Computed values

Q: What does DFT (LDA) give for Y-substituted wurtzite GaN (33.3% cation-site substitution) ((0001) thin film under -2% biaxial strain, one quasirandom Ga32Y16N48 supercell) (remark: not checked against measurements)?
A: The a-axis length is 3.300 Å and the c is 5.364 Å.

Task: estimate the r2SCAN+rVV10 result for polar orthorhombic (Pca21) HfO2 with Y on 18.8% of the cation sites and compensating vacancies on 4.69% of the O sites (zero pressure, one Hf26Y6O61 SQS) (remark: the polar phase is strongly distorted).
Answer: a-axis length 5.206 Å, cell length b 5.096 Å and c 5.120 Å

Task: estimate the DFT-PBEsol result for rock salt Al0.83Sc0.17N with O on 12.5% of the anion sites and compensating vacancies on 4.17% of the cation sites (stress-free, one quasi-random Al38Sc8N42O6 cell) (remark: not checked against measurements).
Answer: a-axis length 4.127 Å

Task: estimate the DFT (r2SCAN) result for polar orthorhombic (space group No. 29) Hf0.5Zr0.5O2 co-substituted with Y (6.25% of cation sites) and Ge (3.12% of cation sites) plus compensating O-site vacancies (1.56% of O sites) (zero pressure, one Zr15Hf14Y2GeO63 SQS) (remark: not checked against measurements).
Answer: a-axis length 5.272 Å, cell length b 5.069 Å and c 5.102 Å

Q: What does DFT (LDA) give for anatase TiO2 with 2 Y for Ti and 1 O vacancy in 8 formula units (lowest arrangement found, stress-free, space group P1, the ideal anatase cell's axes a ≤ b) (remark: not checked against measurements; the anatase cell is probably only metastable; the anatase cell is partly reconstructed)?
A: The unit-cell dimension a is 3.591 Å, the unit-cell dimension b is 3.750 Å, the lattice constant c is 10.485 Å, the formula unit volume V_fu is 35.14 Å^3 and the maximum angular distortion of the unit cell from 90° is 4.6 deg.

Task: estimate the r2SCAN+rVV10 result for rutile TiO2 ((111) film strained 25% of the way to the lattice of IrO2, space group C2/m, the ideal rutile cell's axes a ≤ b) (remark: not checked against measurements; its symmetry isn't settled).
Answer: unit-cell dimension a 4.573 Å, unit-cell dimension b 4.573 Å, lattice constant c 2.959 Å, formula unit volume V_fu 30.95 Å^3 and maximum angular distortion of the unit cell from 90° 0.4 deg

Task: estimate the DFT-PBEsol result for B1 MgO with 2 substitutional Be on the Mg sublattice per 16-formula-unit supercell (one quasi-random cell, (001) film clamped to the lattice of VN, space group P1, pseudocubic axes a ≤ b) (remark: not checked against measurements).
Answer: unit-cell dimension a 4.070 Å, unit-cell dimension b 4.084 Å, lattice constant c 4.263 Å, formula unit volume V_fu 17.71 Å^3 and maximum angular distortion of the unit cell from 90° 0.5 deg

Q: What does r2SCAN+rVV10 give for wurtzite Al0.83Sc0.17N with Gd on 2.08% of the cation sites (stress-free, one quasi-random Al39Sc8GdN48 cell) (remark: not checked against measurements)?
A: The a-axis length is 3.192 Å and the c is 5.027 Å.

Q: What does r2SCAN+rVV10 give for V/N co-substituted rutile TiO2 (2 Ti-site V and 2 O-site N per 8 f.u.) (most stable of the configurations tested, unstressed P1 structure, axes as in ideal rutile with a ≤ b) (remark: not checked against measurements)?
A: The unit-cell dimension a is 4.595 Å, the unit-cell dimension b is 4.604 Å, the lattice constant c is 2.938 Å, the formula unit volume V_fu is 31.08 Å^3 and the maximum angular distortion of the unit cell from 90° is 0.4 deg.

Task: estimate the DFT (r2SCAN) result for Nb3Ga2 (No. 127).
Answer: unit cell dimension a 6.905 Å and lattice constant c 3.511 Å
As measured, Nb3Ga2 (P4/mbm) has a = 6.922, c = 3.5 Å (diffraction).

Task: estimate the DFT-PBEsol result for Sr5Ti4O13 (Ruddlesden-Popper) ((001) film at +1% biaxial strain, space group Cmc21, the ideal Ruddlesden-Popper cell's axes a ≤ b) (remark: not checked against measurements; its symmetry isn't settled).
Answer: unit-cell dimension a 3.925 Å, unit-cell dimension b 3.925 Å, lattice constant c 35.536 Å, formula unit volume V_fu 273.67 Å^3 and average M–X–M angle between connected octahedra 173.2 deg

Q: What does DFT (r2SCAN) give for GaN in the NaCl (B1) structure containing 12.5% magnesium and 12.5% hafnium on the metal sites (zero pressure, one Ga36Mg6Hf6N48 SQS) (remark: not checked against measurements)?
A: The a-axis length is 4.289 Å.